Simulation summary

Calculations on Ag_Cu in CuNiSi [F-43m] (1 in every 8 substituted) with optB88-vdW yield a DOS within ~0.4 eV of EF of 0.469 states/eV per atom.
With GGA-PBEsol, we obtain for P_N (next to 3 Ti and 3 Zr) in HfN3TiZr [P3m1] (1 in every 12 substituted) a substitution energy of 3.16 eV.
With GGA-PBE, we obtain for Al2CaPbSi [P3m1] a frequency of the lowest Γ-point optical mode (negative values denote imaginary frequencies) of 62.40 cm^-1.
Calculations on Mn substituting for Fe in B2 FeRh [Pm-3m] (12.5% Mn) with GGA-PBE (remark: doubtful) yield a DOS within ~0.4 eV of EF of 0.830 states/eV per atom.
With GGA-PBEsol, we obtain for Au2Ge5K6Si3 [Pm] a CBM effective mass of 0.73 m_e.
Calculations on a (0 0 1)-oriented surface of Ge2Si4W3 [C2/m] (18.0 Å thick) with MACE-MPA-0 (machine-learned potential) yield a surface energy of 2.53 J m⁻².
Calculations on Sb2Te3 [Pnma] with PET-OMat-S+D3(BJ) (machine-learned potential) yield an atomic volume of 31.8 Å³/atom. Measurements on Sb2Te3 (R-3m) find a volume of 31.24 Å³/atom (diffraction).
With GGA-PBE, we obtain for the (100) surface of theta-Al2O3 [C2/m] (11.6 Å film) an E_vac − E_VBM of 6.93 eV.
Calculations on a two-dimensional (2D) nanosheet of GeSb2Te4 [R3m] (1 ML) with rev-vdW-DF2 (remark: doubtful) yield a conduction band minimum below the vacuum level of 4.38 eV.
With PW91, we obtain for the (110) surface of Ni2CuZn3 [P4/mmm] (7.6 Å film) (remark: doubtful) a DOS within ~0.2 eV of EF of 0.370 states/eV per atom.
Calculations on a (1 0 0)-oriented surface of AlIn4P5 [I-4] (18.5 Å thick) with PBE+D3(BJ) yield an E_vac − E_VBM of 4.39 eV.
With GGA-PBEsol, we obtain for Pt10GaAlP2 [Pmmm] an a-axis length of 3.897 Å, a unit cell dimension b of 6.822 Å and a cell length c of 7.802 Å.
Calculations on HfS2Te2Zr [Pm] with PBE+D3(BJ) yield a DOS within ~0.4 eV of EF of 0.216 states/eV per atom.
With GGA-PBEsol, we obtain for Nb substituting for Ti (site 2 of 2) in Ti2HfCN2 [Imm2] (1 in 10) a substitution energy of 1.07 eV.
Calculations on Sn_Se^{0} in a sheet of S3SeSn2 (36-site supercell, all Δμ = 0 relative to the elemental phases) with r²SCAN (remark: doubtful: it includes the strain energy of another functional's geometry) yield a ΔEf of 1.73 eV.
Calculations on a neutral Ge-on-W antisite (next to 1 Ge and 9 Si) in W3MoGeSi7 [Pmm2] (24-atom cell, from the pure elements) with PET-OMat-S (machine-learned potential) yield a ΔEf of 4.80 eV.